First-principles data

* (110)-oriented Ga$_2$RuLi surface [Fm$\bar{3}$m], thickness t = 6.4 Å: PBEsol (remark: doubtful: it includes the strain energy of another functional's geometry) E$_{surf}$ 1.25 J/m^2
* ordered W$_{0.5}$Mo$_{0.5}$Se$_2$ [Pmma]: HSEsol calculated largest energy gap near the Fermi level 1.374 eV, calculated energy separation between the highest filled and lowest empty states 1.374 eV; vs experimental value: W0.5Mo0.5Se2 (monolayer, P63/mmc): optical gap 1.57 eV (monolayer, 300 K, photoluminescence)
* (100)-oriented GaPt$_2$Sb surface [Pmn2$_1$], thickness t = 7.6 Å: PBEsol average nearest-neighbor distance 2.506 Å, film thickness measured between the outermost atomic centers 6.375 Å, minimum atomic pair distance r$_{min}$ 2.458 Å
* Th3Rh3Al2Ga [Amm2]: r2SCAN+rVV10 N(E) within ~0.4 eV of E$_F$ 0.605 states/eV per atom
* ordered Ge$_{0.375}$Si$_{0.625}$ [Pm]: LDA E$_{form}$ 0.02 eV/atom
* (11$\bar{2}$0)-oriented Y$_4$LaN$_5$ surface [R$\bar{3}$m], thickness t = 3.5 Å: HSE06+D3(BJ)-ATM calculated lowest direct band-gap energy E$_{dir}$ 1.442 eV
* (110)-oriented MnV surface [Pm$\bar{3}$m], thickness t = 9.9 Å: PBE (remark: doubtful) work function φ 4.47 eV
* CuAuInSb [P3m1]: PET-OMat-S (machine-learned potential) G$_{VRH}$ 22.34 GPa, Young's modulus E in the Hill approximation 61.25 GPa, elastic stiffness c11 100.4 GPa, elastic stiffness c12 71.74 GPa, elastic stiffness c13 62.75 GPa, elastic stiffness c33 117.6 GPa
* TiMo2 [Fmmm], (001) surface, 13.1 Å film: PBE N(E) within ~0.2 eV of E$_F$ 1.036 states/eV per atom
* ReMo$_3$S$_8$ [Pmm2], substitutional As on the S site (site 3 of 4), doped with 6.25% arsenic: r2SCAN+D3(BJ) lattice parameter a 3.174 Å, unit-cell edge length b 12.36 Å, lattice constant c 5.482 Å, avg. dopant–NN distance (3 neighbors) 2.538 Å, relative change in volume per atom 0.664 %
* tuite (Ca$_3$P$_2$O$_8$): PBEsol electron band mass 0.53 m_0
* Ga2AlInAs2Sb2 [Pm]: PET-MAD-S 1.6 (machine-learned potential) average volume per atom 27.2 Å³ per atom
* alpha-cristobalite GeO2 [P41212], (001) surface, 5.5 Å film: HSE03 calculated lowest direct band-gap energy E$_{dir}$ 3.346 eV; vs experimental value: bulk GeO2 (rutile, P42/mnm): band gap 4.6 eV (single crystal, spectroscopic ellipsometry)
* (11$\bar{2}$0)-oriented ordered AlP$_{0.5}$As$_{0.5}$ surface [R3m], thickness t = 3.9 Å: PBEsol E$_{surf}$ 0.73 J/m^2
* (010)-oriented Si$_2$CGe surface [Cm], thickness t = 3.4 Å: PBE average nearest-neighbor distance 1.948 Å, film thickness measured between the outermost atomic centers 3.389 Å, minimum atomic pair distance r$_{min}$ 1.798 Å
* ordered Ga$_{0.8}$Al$_{0.2}$Sb [Cm]: r2SCAN lattice parameter a 14.40 Å, unit-cell edge length b 4.351 Å, lattice constant c 10.63 Å